Computed values

Crystal  Symmetry  Case  measured  Method  Remark  Result
orthorhombic KGa2F7  Cmmm  cell parameters taken from KSc2F7  -  rSCAN  -  calculated smallest direct gap 3.704 eV
monoclinic AuPS2  Cm  +0.8% [001] uniaxial strain  -  HSE06+D3  -  calculated smallest direct gap 1.254 eV; energy relative to the unstrained cell 0.367 meV/atom; uniaxial stress, positive in tension 0.447 GPa
tetragonal Sr2IBr3  P-4m2  cell parameters taken from Ba2IBr3  -  hybrid DFT (HSE06)  -  calculated smallest direct gap 4.581 eV
tetragonal ZnAl2Se4  I-42m  (110) in-plane biaxial strain of +1%  unstrained ZnAl2Se4 (I-4): band gap 3.52 eV (13 K, optical energy gap)  hybrid DFT (HSE06)  -  calculated smallest direct gap 2.935 eV; energy relative to the unstrained cell 1.535 meV/atom; mean in-plane stress, positive in tension 0.999 GPa
orthorhombic Sn2Si3  Imm2  at a pressure of 3 GPa  -  HISS  doubtful  calculated smallest direct gap 0.306 eV
cubic BeZn3Te4  P-43m  -  -  Hartree-Fock  -  calculated smallest direct gap 8.146 eV
Ca3BeN2O  P4/mmm  -  -  AM05  -  calculated smallest direct gap 1.350 eV
RbSeO4  P-1  on the lattice of KSeO4  -  hybrid DFT (HSE06)  -  calculated smallest direct gap 5.883 eV
cubic CdSe  F-43m  (111) in-plane biaxial strain of -1.5%  unstrained CdSe (zincblende, F-43m): band gap 1.7 eV (300 K)  DFT (LDA)  -  calculated smallest direct gap 0.383 eV
tetragonal Cs3CdH5  I4/mcm  -  -  HISS  -  calculated smallest direct gap 3.991 eV
trigonal Sr2H3Br  P-3m1  -  -  hybrid DFT (HSE06)  -  calculated smallest direct gap 3.072 eV; hole mass (harmonic mean over directions) 0.343 m_e; shear modulus (Hill average) 22.60 GPa; Young's modulus (Hill average) 56.10 GPa; elastic constant C11 73.00 GPa; elastic constant C12 27.65 GPa
cubic In7AlP8  F-43m  -  -  GW (G0W0 from r2SCAN)  -  calculated smallest direct gap 1.624 eV